Simulation summary

DFT (r2SCAN) run on RhNiZn2(110) surface (space group Fm-3m, cubic), 4.1 Å film finished: calculated band gap = 0.00 eV
SOGGA run on Ga6P5As(10-10) surface (space group P31m, trigonal), 5.8 Å film finished: calculated band gap = 1.01 eV
HSE06+D3(BJ) run on Sn2TaSe6 (space group R-3) finished: calculated band gap = 0.00 eV
DFT (r2SCAN) run on Mg3La4Co2 (space group P2/m, monoclinic) finished: calculated band gap = 0.00 eV
TASK run on SrIr2In2(100) surface (space group P4/nmm, tetragonal), 9.0 Å film finished: calculated band gap = 0.00 eV
HISS run on ordered InP0.5As0.5(100) surface (space group Pca21, orthorhombic), 10.9 Å film finished: calculated band gap = 1.32 eV
DFT (PBEsol) run on LaPbO2Cl(010) surface (space group P21/m, monoclinic), 8.2 Å film finished: calculated band gap = 3.10 eV
BLYP run on K2HgGeSe4 (space group I-42m), (100) surface, 15.9 Å film finished: calculated band gap = 1.73 eV
DFT (r2SCAN) run on Sc2SbSe(11-20) surface (space group P-6m2, hexagonal), 3.9 Å film finished: calculated band gap = 0.00 eV
rev-vdW-DF2 run on HfPt3Pd4(010) surface (space group Immm, orthorhombic), 8.0 Å film finished: calculated band gap = 0.00 eV
hybrid DFT (HSE06) run on PtGaSi (space group P4/nmm, tetragonal) finished: calculated band gap = 0.00 eV
hybrid DFT (HSE06) run on HgAsP(11-20) surface (space group R3m, rhombohedral), 3.5 Å film finished: calculated band gap = 0.00 eV
DFT (r2SCAN) run on GdPd2Ge2 (space group Fmmm, orthorhombic) finished: calculated band gap = 0.00 eV
HSE06@PBE run on B2NAs (space group C2) finished: calculated band gap = 2.39 eV
DFT (r2SCAN) run on Sc2Sb, slab model of the (101) surface, about 7 Å thick, with Cu for the outermost Sc finished: calculated band gap = 0.00 eV
HSE12 run on RuRh2Pd (space group R-3m), (11-20) surface, 5.4 Å film finished: calculated band gap = 0.00 eV
DFT (PBEsol) run on TaIrAl (space group P-62m), (10-10) surface, 12.8 Å film finished: calculated band gap = 0.00 eV
GLLB-SC run on Mg2CdZn3S6 (space group P31m, trigonal) finished: calculated band gap = 3.89 eV
hybrid DFT (HSE06) run on GeSiS3 (space group P21/c, monoclinic), 2D slab, 2 layers finished: calculated band gap = 3.07 eV
HSEsol run on Ca2Pb (dicalcium plumbide) (space group Pnma, orthorhombic), (100) facet, 18.4 Å film finished: calculated band gap = 0.37 eV; vs experiment: bulk Ca2Pb (PbCl2 type, Pnma): band gap = 0.46 eV
hybrid DFT (HSE06) run on In4GaP4Sb (space group Imm2), (010) surface, 4.2 Å film finished: calculated band gap = 1.25 eV
DFT (PBEsol) run on LiO2 (lithium superoxide) (space group Pa-3, cubic), (001) facet, 12.0 Å film finished: calculated band gap = 0.00 eV
HISS+SOC run on RbSiH3 (space group P21/m), (001) surface, 13.2 Å film finished: calculated band gap = 3.24 eV
r2SCAN+D3(BJ) run on ordered AlP0.5Sb0.5 (space group I-42d, tetragonal) finished: calculated band gap = 1.49 eV
optPBE-vdW run on Ni2Ag2In5Bi (space group P3m1, trigonal) finished: calculated band gap = 0.00 eV
HSE12 run on hexagonal zirconium monoxide(10-11) surface (space group P-62m, hexagonal), 5.2 Å film finished: calculated band gap = 0.00 eV
SCAN0 run on SnCdSe2 (space group R3m, rhombohedral) finished: calculated band gap = 1.65 eV
DFT (LDA) run on SnBr2 (space group P-3m1) finished: calculated band gap = 1.66 eV; vs experiment: SnBr2 (Pnma): band gap = 3.4 eV (powder, 300 K, diffuse reflectance)
DFT (LDA) run on CaAuBi2 (space group P4/nmm, tetragonal) finished: calculated band gap = 0.00 eV
DFT (PBEsol) run on TiPtSO3 (space group Cm) finished: calculated band gap = 0.00 eV
DFT (r2SCAN) run on SrZn2Al2 (space group I4/mmm), (100) surface, 8.4 Å film finished: calculated band gap = 0.00 eV
hybrid DFT (HSE06) run on Co2Pd2Ni5, slab model of the (100) surface, about 10 Å thick (on the ordered crystal's own axes), with Mn for the outermost Co finished: calculated band gap = 0.00 eV